First-principles data

cubic Ag1 Cl6 Fr2 Sc1 [No. 225]
functional: DFT-r2SCAN
VRH Poisson's ratio: 0.332
polycrystalline longitudinal sound velocity: 3.142 km s⁻¹
polycrystalline shear wave velocity: 1.575 km s⁻¹
Debye temperature (elastic): 170.9 K

tetragonal As1 Te1 Y1 [No. 129], Y_Te⁰ center, 48-atom simulation cell
functional: DFT-r2SCAN
remark: doubtful: the cells may differ in a second way, such as a distortion that only some of them made, so their differences needn't come from the stated change
electronic density of states near the Fermi level (within about 0.4 eV): 0.199 states/eV per atom

Li2CdGeS4 [Pmn21]
functional: SevenNet-l3i5 (machine-learned potential)
atomic volume: 21.9 Å3/atom
lab value: volume = 21.10 Å³/atom (296 K, diffraction)

monoclinic S2 Sn1 Sr1(100) slab [No. 11], film thickness 4.2 Å
functional: r2SCAN+D3(BJ)-ATM
ionisation energy: 4.54 eV

tetragonal Cu4 In2 Mg1 Ti1 [No. 123], V_Cu⁰ center, 32-atom simulation cell
functional: DFT-r2SCAN
maximum atomic displacement in the host lattice: 0.098 Å

trigonal Ga2 La1 Ni2 Sc1(101̄0) slab [No. 164], film thickness 3.7 Å
functional: SOGGA
E_vac − E_F: 4.30 eV

rhombohedral As1 Ga3 P2 [No. 146]
functional: DD-RSH-CAM
calculated widest band gap in the vicinity of the Fermi level: 1.961 eV
calculated energy separation between the highest filled and lowest empty states: 1.961 eV

orthorhombic Cd3 Mg1 Se1 Te3 [No. 38], As_Se center, 1-in-4 replacement
functional: DFT-HSE06
calculated widest band gap in the vicinity of the Fermi level: 1.430 eV
calculated energy separation between the highest filled and lowest empty states: 0.000 eV

monoclinic Ba2 Cu4 Zn5 [No. 12]
functional: DFT-r2SCAN
electronic density of states near the Fermi level (within about 0.4 eV): 0.443 states/eV per atom

orthorhombic Ag6 Cu1 Pt7 [No. 38]
functional: DFT-r2SCAN
remark: doubtful
electronic density of states near the Fermi level (within about 0.4 eV): 0.674 states/eV per atom

Zr2PdNi3In2 [P-4m2]
functional: HISS
electronic density of states near the Fermi level (within about 0.4 eV): 0.486 states/eV per atom

tetragonal Ag2 Be1 Ge1 S4 [No. 82], Bi_Ge center, 1-in-4 replacement
functional: DFT-HSE06
substitution energy E_sub: 1.86 eV

β1-Cu₃Al [No. 225], Sc_Al center, 1-in-8 replacement
functional: DFT-r2SCAN
electronic density of states near the Fermi level (within about 0.4 eV): 0.281 states/eV per atom

Tm2Ni2Al [Immm]
functional: DFT-r2SCAN
electronic density of states near the Fermi level (within about 0.2 eV): 1.595 states/eV per atom
spin polarization P close to the Fermi level: -58.73 %
maximum atom-resolved spin moment: 1.626 Bohr magnetons

tetragonal Au1 Ba1 Ni1 Sn2(100) slab [No. 129], film thickness 7.0 Å
functional: HISS+SOC
calculated E_gap: 0.00 eV

rhombohedral Na1 S1 Se1 Y1 [No. 160]
functional: DFT-PBEsol
K_0: 45 GPa